Simulation summary

We ran PBE on Nb3Fe20B6 in Fm-3m and found that its cell volume per atom is 10.6 Å³/atom.
We ran PET-MAD-S 1.6 (machine-learned potential) on wurtzite indium phosphide and found that its cell volume per atom is 25.7 Å³/atom. When InP (F-43m) is measured, the volume is 25.41 Å³/atom (diffraction).
When EuIn2Si2 in P4mm (-1.2% uniaxial strain along [001]) is calculated with PBEsol, the total magnetic moment per atom is 1.37 μ_B/atom.
We ran LAK on cubic tin nitride (Sn3N4) in I-43d and found that its average electron effective mass is 0.12 m_e.
We ran r2SCAN on LiBaF3 in Pm-3m and found that its cell volume per atom is 12.8 Å³/atom.
When orthorhombic silica (SiO2) in Fddd (under biaxial strain of +0.5% in the (001) plane) is calculated with PET-OMAD-S (machine-learned potential), the elastic strain energy is 0.270 meV atom⁻¹ and the avg. in-plane stress (+ = tension) is 0.622 GPa.
We ran PBEsol on hexagonal CoAg in P-6m2 and found that its formation enthalpy is 0.46 eV atom⁻¹.
When rock-salt titanium nitride in Fm-3m (under biaxial strain of -1% in the (001) plane) is calculated with GFN1-xTB (tight binding), the cell volume per atom is 9.1 Å³/atom. In the lab, unstrained TiN (Fm-3m) shows a volume of 9.49 Å³/atom (diffraction).
We ran LDA on hexagonal ordered Hf0.5Ti0.5N in P-6m2 (remark: doubtful) and found that its average Fermi velocity is 4.348 10⁵ m/s.
When PbZnS2 in P3m1 is calculated with rev-vdW-DF2, the calculated bandgap energy is 0.77 eV.
When kappa-alumina (under biaxial strain of +1% in the (001) plane) is calculated with r2SCAN, the calculated minimum direct band gap is 5.828 eV. Measurements on unstrained Al2O3 (α (sapphire), R-3c) find a band gap of 8.8 eV.
When cubic OsMoTa2 in Fm-3m is calculated with PBEsol, the N(E) within ~0.2 eV of EF is 0.281 states/eV per atom and the average Fermi velocity is 5.257 10⁵ m/s.
When monoclinic CoIn2Li3O6 in C2/m is calculated with PBEsol (remark: doubtful), the harmonic mean of the directional hole effective masses is 4.827 m_e.
We ran PBE+D3(BJ) on orthorhombic lithium metagermanate (Li2GeO3) in Cmc2_1 (under biaxial strain of -0.5% in the (010) plane) (remark: doubtful) and found that its harmonic mean of the directional hole effective masses is 2.911 m_e.
We ran r²SCAN+rVV10 on a two-dimensional (2D) nanosheet of ZrSSe and found that its CBM depth below vacuum is 5.31 eV.
We ran PBEsol on Ga3Al5N3As5 in Cm (+0.5% biaxial strain in the (100) plane) and found that its distance from Ga to its farthest first-shell neighbor is 2.625 angstrom and its out-of-plane strain ε⊥ for the (100) orientation is -0.398 %.